First-principles data

orthorhombic NaOH·2H2O in Pmn2_1 | r2SCAN+rVV10 | average volume per atom: 9.0 A^3/atom
trigonal Ba5V5O14 (barium vanadium oxide) in P-3m1 | r2SCAN+U (remark: the magnetic order is undecided) | magnetic moment per atom: 0.29 μB per atom
trigonal InSb2Se3 in P-3m1 | r2SCAN+rVV10 | crystal density: 5.99 g/cc | energy relative to the most stable decomposition products: 26 meV atom⁻¹ | cohesive energy: 3.11 eV atom⁻¹ | DOS at EF: 0.01 per eV per atom
cubic potassium auride oxide in Pm-3m | GGA-PBE | average volume per atom: 30.0 A^3/atom; vs observed: volume = 28.78 Å³/atom (diffraction)
K2NiBr3Cl in Immm | r2SCAN+rVV10 | volumetric elastic modulus: 27 GPa | shear modulus G: 11 GPa | Young's modulus: 30 GPa
rhombohedral Ba3Sm4O9 (barium samarium oxide) in R3 | r²SCAN | formation enthalpy: -3.35 eV atom⁻¹
monoclinic FeSbOF6 in C2 | r2SCAN+U | formation enthalpy: -2.34 eV atom⁻¹
monoclinic ordered ZnI1.5Br0.5 in C2 | r2SCAN+rVV10 | incompressibility: 14 GPa
tetragonal Mn4TlP3 (manganese thallium phosphide) in P4/mmm | r²SCAN | magnetic moment per atom: 0.00 μB per atom
trigonal ordered MnSb0.5As0.5 in P-3m1 | r²SCAN | formation enthalpy: -0.30 eV atom⁻¹
tetragonal cadmium manganite in I4_1/amd | r2SCAN+U | formation enthalpy: -1.85 eV atom⁻¹
Ca4FeO5 in R-3m | r2SCAN+U (remark: the magnetic order is undecided) | magnetic moment per atom: 0.00 μB per atom
orthorhombic beryllium carbonate in Aem2 | r2SCAN0 | calculated E_gap: 9.20 eV
FeO in Ama2 | r2SCAN+U | crystal density: 5.04 g/cc | energy relative to the most stable decomposition products: 45 meV atom⁻¹; vs observed: FeO (cubic, Fm-3m): density = 5700 kg/m³, or 5.7 g/cm³ (298 K)
Pb2O3 in R-3c | HSE | calculated E_gap: 2.75 eV
tetragonal CsCuBrCl2 in I4/mcm | r2SCAN+rVV10 | formation enthalpy: -1.36 eV atom⁻¹